| Compound | Space group | Case | experimental value | Functional | Remark | Result |
|---|---|---|---|---|---|---|
| ScNi2 | Fd-3m | - | volume = 13.84 Å³/atom (diffraction) | DFT (PBEsol) | - | V/N 13 Å3/atom |
| Na2LiCo3O6 | C2/m | - | - | DFT (PBE) | - | V/N 9 Å3/atom |
| MoP | P-6m2 | under +3.38% shear between [1-100] and [11-20] | - | DFT (PBE) | - | lowest Γ-point phonon frequency excluding acoustic modes (imaginary reported as negative) 392.5 cm⁻¹ |
| Ti3Mo5 | C2/m | - | - | EAM (force field) | - | B0 186 GPa |
| VFeCoGe | F-43m | -1.5% uniaxial strain parallel to [111] | unstrained VFeCoGe (alloy, Im-3m): saturation moment per atom = 0.4481 μB (100 K, magnetization isotherm to 3 T) | LAK | doubtful | net magnetization 0.5 μ_B/atom |
| BaCaNb2O6 | P4/mmm | - | - | LAK | doubtful | electronic DOS in a window of about ±0.2 eV centered on the Fermi energy 0.257 states/eV per atom |
| InGaN2 | P3m1 | - | - | DFT (PBEsol) | without LO-TO splitting | maximum zone-center phonon frequency (no LO-TO splitting) 646 cm⁻¹ |
| ZrTi5N4O6 | Cm | (001) in-plane biaxial strain of +1% | - | MACE-MPA-0+D3(BJ) (machine-learned potential) | - | strain energy 2.464 meV atom⁻¹; mean in-plane normal stress in the tension-positive convention 3.237 GPa |
| Cu | - | +1.6% uniaxial deformation along [110], cell otherwise fixed | - | DFT (PBEsol) | - | electronic DOS in a window of about ±0.2 eV centered on the Fermi energy 0.301 states/eV per atom; average vF 10.83 10⁵ m/s; strain energy 2.313 meV atom⁻¹; applied uniaxial stress (σ > 0 for tension) 3.861 GPa |
| Ga2AlSb3 | P3m1 | (0001) in-plane biaxial strain of +1.6% | - | PET-OMAD-S (machine-learned potential) | - | strain energy 4.822 meV atom⁻¹; mean in-plane normal stress in the tension-positive convention 1.667 GPa |
| CSiO4 | P321 | - | - | DFT (PBEsol) | - | calculated energy band gap 5.7 eV |
| InAlBi2 | P-4m2 | +2.4% biaxial strain in the (001) plane, other dimensions held | - | revPBE | - | strain energy 8.663 meV atom⁻¹; mean in-plane normal stress in the tension-positive convention 1.569 GPa |